We ran LDA on ordered InP0.5As0.5 in P-4m2, No. 115 (under biaxial strain of -1% in the (100) plane) and found that its lowest zone-center optical phonon frequency (negative if imaginary) is 56.58 cm⁻¹.
When In2GaP3 in I-4m2, No. 119 (under biaxial strain of -2% in the (001) plane) is calculated with HSE06@PBE, the theoretical minimum direct band gap is 1.647 eV.
When LuTaO4 (M'-type fergusonite, P2/a, P2/c) is measured, the static permittivity is 16.2 (ceramic, 300 K, infrared reflectivity fit). We ran GGA-PBEsol on LuTaO4 in Pc, No. 7 and found that its static εr is 20.7.
We ran GW (G₀W₀@PBE) on Ga3PAs2 in Imm2, No. 44 and found that its theoretical Eg is 1.39 eV.
When Ga3Al2P2Sb3 in Cm, No. 8 (with the lattice vectors of Ga3Al2As2Sb3) is calculated with GGA-PBE, the theoretical minimum direct band gap is 0.236 eV.
When Mo3Al in Fm-3m, No. 225 is calculated with SevenNet-l3i5 (machine-learned potential), the polycrystalline P-wave velocity is 5.658 km/s, the vt (polycrystal) is 2.024 km/s and the Debye temperature (elastic) is 274.6 K.
We ran LDA on BaSrZr2O6 in Fm-3m, No. 225 (remark: doubtful) and found that its hole effective mass (harmonic mean over directions) is 1.198 m₀.
When quadruple perovskite CaCu3V4O12 is calculated with WC, the mean density of states in a window of roughly ±0.4 eV centred on EF is 0.363 states/eV per atom and the largest local spin magnetic moment μ_spin is 0.053 μB.
When chalcopyrite CuGaSe2 in I-42d, No. 122 (at 4 GPa) is calculated with GGA-PBE, the volumetric strain is -5.645 %.
Measurements on Lu2Si2O7 (C2/m) find an optical gap of 7.15 eV (10 K, exciton peak in synchrotron VUV luminescence excitation). We ran revPBE+D3 on beta-Lu2Si2O7 and found that its theoretical minimum direct band gap is 4.989 eV.
We ran HSEsol on Gd2O3 in P-3m1, No. 164 (with the lattice vectors of La2O3) and found that its largest local spin magnetic moment μ_spin is 6.860 μB.
When ordered PbS0.4Se0.6 in R-3m, No. 166 is calculated with PET-OMat-S (machine-learned potential), the stiffness matrix element C44 is 37.91 GPa.
We ran GGA-PBE on Ba2NbSnO6 in P4/mmm, No. 123 (under biaxial strain of +0.8% in the (110) plane) (remark: doubtful) and found that its mean density of states in a window of roughly ±0.2 eV centred on EF is 0.120 states/eV per atom.
We ran PBE+D3(BJ) on In2Ga3AlP6 in P3m1, No. 156 and found that its formation energy per atom is -0.32 eV atom⁻¹.
We ran PBE+D3(BJ) on Sb2SSeTe in R3m (+0.75% biaxial strain in the (0001) plane) (remark: without LO-TO splitting) and found that its highest phonon wavenumber at q = 0 (without LO–TO splitting) is 225 cm⁻¹.
We ran r2SCAN+rVV10 on In2NiF4 in I4/mmm, No. 139 (remark: not the ground state) and found that its formation energy per atom is -1.94 eV atom⁻¹.